First-principles data

| compound | space group | expt. | theory | result |
|---|---|---|---|---|
| orthorhombic RbNaAuBi | Ama2 | - | r2SCAN | density ρ 6.281 g/cm³; mean nearest-neighbor separation 3.060 Å; unit cell dimension a 6.748 Å; b 7.603 Å; cell length c 10.60 Å; average Na-site bond length (15 nearest neighbors) 3.927 Å |
| rhombohedral Sn$_2$Hg$_2$SeTe$_3$ | R3m | - | r2SCAN+rVV10 | density ρ 8.140 g/cm³; mean nearest-neighbor separation 3.019 Å; unit cell dimension a 4.309 Å; cell length c 41.87 Å; average Hg-site bond length (6 nearest neighbors) 3.037 Å |
| RuAu5 | Cmmm | - | r2SCAN | density ρ 17.52 g/cm³; mean nearest-neighbor separation 2.830 Å; unit cell dimension a 4.224 Å; b 11.85 Å; cell length c 4.111 Å; average Ru-site bond length (12 nearest neighbors) 2.883 Å |
| hexagonal LuAgSn | P6$_3$mc | a = 4.635, c = 7.232 Å (Guinier X-ray powder diffraction) | r2SCAN | density ρ 9.755 g/cm³; mean nearest-neighbor separation 2.852 Å; unit cell dimension a 4.655 Å; cell length c 7.286 Å; average Lu-site bond length (14 nearest neighbors) 3.318 Å |
| orthorhombic Pb$_3$CdTe$_2$S$_2$ | Pmmm | - | r2SCAN | density ρ 7.398 g/cm³; mean nearest-neighbor separation 3.031 Å; unit cell dimension a 4.391 Å; b 6.107 Å; cell length c 8.816 Å; avg. distance from S to its 6 NNs 3.095 Å |
| LiNaMoSe4 | I-4 | - | r2SCAN | density ρ 3.254 g/cm³; mean nearest-neighbor separation 2.435 Å; unit cell dimension a 6.403 Å; cell length c 11.00 Å; average Se-site bond length (2 nearest neighbors) 2.441 Å |
| orthorhombic FrCs$_3$I$_4$ | Cmmm | - | r2SCAN | density ρ 3.910 g/cm³; mean nearest-neighbor separation 3.898 Å; unit cell dimension a 11.08 Å; b 15.65 Å; cell length c 5.530 Å; average Cs-site bond length (6 nearest neighbors) 3.904 Å |
| Ba2CrTeO6 | #225 | - | r2SCAN | density ρ 6.732 g/cm³; unit cell dimension a 8.158 Å |
| cubic Ca$_4$Pt | Pm-3m | - | r2SCAN | density ρ 3.255 g/cm³; mean nearest-neighbor separation 3.064 Å; unit cell dimension a 5.660 Å; average Pt-site bond length (6 nearest neighbors) 2.830 Å |
| ZnY3N | Pmmm | - | r2SCAN | density ρ 5.297 g/cm³; mean nearest-neighbor separation 2.570 Å; unit cell dimension a 3.485 Å; b 4.683 Å; cell length c 6.649 Å; average Zn-site bond length (12 nearest neighbors) 3.368 Å |
| hexagonal Ba$_2$CuAu | P6$_3$/mmc | - | r2SCAN | density ρ 5.798 g/cm³; mean nearest-neighbor separation 3.018 Å; unit cell dimension a 4.619 Å; cell length c 16.59 Å; avg. distance from Cu to its 3 NNs 2.667 Å; avg. distance from Au to its 3 NNs 2.667 Å |
| B2 ZnMn | - | a = 3.07 Å (diffraction) | r2SCAN | density ρ 6.998 g/cm³; mean nearest-neighbor separation 2.647 Å; unit cell dimension a 3.056 Å; average Zn-site bond length (8 nearest neighbors) 2.647 Å |